{"formula": "Sc3Ni2Ga(110) slab", "sg": "P4/mmm", "case": "6.7-Å-thick slab", "xc": "PBEsol", "average DOS within approximately ±0.2 eV of the Fermi level [states/eV per atom]": 0.722}
{"formula": "ZnBF5", "sg": "C2/c", "case": "Au replacing Zn, 1 out of 4", "xc": "PET-OMat-S+D3(BJ) (machine-learned potential)", "energy of substitution [eV]": 4.79}
{"formula": "TiS", "sg": "P-6m2", "case": "Cu replacing Ti, 1 out of 18", "xc": "SG4", "remark": "doubtful: it includes the strain energy of another functional's geometry", "energy of substitution [eV]": 3.69}
{"formula": "Nb4V2C3", "sg": "P31m", "xc": "r²SCAN+rVV10", "ΔHf [eV per atom]": -0.56}
{"formula": "TaPt", "sg": "Pmma", "xc": "HSEsol", "computed band gap Eg [eV]": 0.00, "experiment": "TaPt (phase not stated): band gap = 0 eV (a metal, no gap)"}
{"formula": "VRuGa", "sg": "I4mm", "xc": "PET-OMat-S (machine-learned potential)", "cell volume per atom [A^3/atom]": 13.8}
{"formula": "Sr2CaCu3O6", "sg": "C2/m", "xc": "rev-vdW-DF2", "average DOS within approximately ±0.4 eV of the Fermi level [states/eV per atom]": 0.204}
{"formula": "L12 Fe3Pt", "sg": "Pm-3m", "xc": "mBEEF", "average DOS within approximately ±0.4 eV of the Fermi level [states/eV per atom]": 0.871, "spin polarization near the Fermi level [%]": -70.97, "largest local magnetic moment (spin contribution) [Bohr magnetons]": 2.954, "experiment": "ordered moment = 2.7 μB (for Fe)"}
{"formula": "ordered Al0.75Ga0.25SnTe", "sg": "Pm", "xc": "r²SCAN+D3(BJ)", "bulk modulus B [GPa]": 27}
{"formula": "Pd2Au2Cu", "sg": "C2/m", "case": "(110) surface, 14.1 Å film", "xc": "optB88-vdW", "average DOS within approximately ±0.2 eV of the Fermi level [states/eV per atom]": 0.521}
{"formula": "La4Ni3O8", "sg": "I4/mmm", "case": "W replacing Ni (site 1 of 2), 1 out of 6", "xc": "PBEsol", "remark": "doubtful: differences from other cells or methods may come from unequal k-meshes, smearings or other settings", "largest local magnetic moment (spin contribution) [Bohr magnetons]": 0.894}
{"formula": "HfZrAg(100) slab", "sg": "I4mm", "case": "8.0-Å-thick slab", "xc": "LDA", "WF [eV]": 3.69}
{"formula": "β-SeO2", "sg": "Pmc21", "case": "Ag replacing Se (site 2 of 2), 1 out of 8", "xc": "r²SCAN+rVV10", "average nearest-neighbor distance at the 3-coordinate dopant site [angstrom]": 2.143, "volume change per atom [%]": 10.47}
{"formula": "TiAu2", "sg": "I4/mmm", "case": "Si substituting for Au, 1 in 18", "xc": "PBEsol", "remark": "doubtful: this method may have relaxed the cell to another structure than the given one", "spin polarization near the Fermi level [%]": 10.44, "cell spin magnetic moment [Bohr magnetons]": 2.422, "largest local magnetic moment (spin contribution) [Bohr magnetons]": 0.459}
{"formula": "BeMg2SeS2", "sg": "Cm", "xc": "r²SCAN+D4", "harmonic mean of the directional hole effective masses [m_0]": 0.687}
{"formula": "Y3Pt2AuZn3", "case": "(10-10) thin film, thickness ~13 Å, La replacing the outermost Y atoms", "xc": "PBEsol", "WF [eV]": 2.82}